Simulation summary

crystal & space group & case & theory & remark & result & lab value \\
\hline
B2 IrAl & Pm-3m & - & DFT-PBE & - & ν_VRH 0.320; v_L (polycrystal) 5.180 km/s; transverse elastic wave velocity in the polycrystal 2.665 km/s; Debye temperature from elastic constants 371.8 K & - \\
trigonal ordered Ga0.5Al0.5N & P3m1, #156 & +3% uniaxial deformation along [0001] & DFT-PBEsol & - & static relative permittivity 9.7 & - \\
orthorhombic ordered PbZr0.5Hf0.5O3 & Amm2, #38 & - & MS2 & doubtful: it includes the strain energy of another functional's geometry & formation energy per atom -2.68 eV/atom & - \\
rock-salt PbTe & Fm-3m & - & DFT-PBE & - & atomic volume 35.2 Å³ per atom & volume 33.90 Å³/atom (diffraction) \\
1T-titanium diselenide & P-3m1, #164 & under biaxial strain of -2.4% in the (0001) plane, other dimensions fixed & r2SCAN+rVV10 & - & density of electronic states g(E) within roughly 0.2 eV on either side of the Fermi level 0.236 states/eV per atom; average Fermi velocity 4.103 10⁵ m/s; E_strain 13.90 meV atom⁻¹; mean in-plane stress σ_∥ (positive = tensile) -3.970 GPa & - \\
Mg3PSb & P3m1 & - & PET-MAD-S 1.6+D3(BJ) (machine-learned potential) & - & atomic volume 22.2 Å³ per atom & - \\
rhombohedral PbSnTe2 & R-3m, #166 & - & DFT-PBEsol & - & calculated minimum direct band gap 0.242 eV & - \\
tetragonal ErCoAuB2 & I-4m2, #119 & - & DFT-r2SCAN & - & net magnetization 0.78 μB per atom & - \\
tetragonal ordered Ba0.5Sr0.5TaO3 & P4/mmm, #123 & - & DFT-PBEsol & - & lattice parameter a 4.053 Å; cell parameter along the c axis 8.102 Å; theoretical density 8.518 g/cm3; ⟨d_NN⟩ 2.185 Å; minimum distance from Ta to its nearest neighbors 2.000 Å; maximum distance from Ta to its first-shell neighbors 2.051 Å & - \\
trigonal Pb3S2Se & P-3m1, #164 & +1.5% uniaxial deformation along [11-20] & MACE-MPA-0 (machine-learned potential) & - & atomic volume 28.4 Å³ per atom & - \\
monoclinic ordered MoS1.75Se0.25 & Cm, #8 & +1.5% uniaxial deformation along [010] & r2SCAN+D3(BJ) & - & atomic volume 18.4 Å³ per atom & - \\
orthorhombic K2BaSi4 & Ima2, #46 & +1.5% isotropic strain within the (001) plane & DFT-PBEsol & - & calculated bandgap energy 1.12 eV & - \\
BaSc2SnO6 & R32 & - & DFT-PBE & - & atomic volume 13.9 Å³ per atom & - \\
brookite titanium dioxide & - & +1% isotropic strain within the (001) plane & LAK & - & m_e* 1.73 m_e & unstrained TiO2 (anatase, I41/amd): electron mass 1 m_e (smallest effective mass, slightly oxygen-deficient) \\
hexagonal CuNi & P-6m2, #187 & at 7.5 GPa & DFT-PBE & doubtful & density of electronic states g(E) within roughly 0.2 eV on either side of the Fermi level 0.830 states/eV per atom; spin polarisation near the Fermi level -13.87 %; largest single-site spin moment (m_max) 0.118 μ_B & - \\
ScTi3N4 & Pm-3m & +2% biaxial strain in the (001) plane & DFT-PBE & - & atomic volume 10.3 Å³ per atom & - \\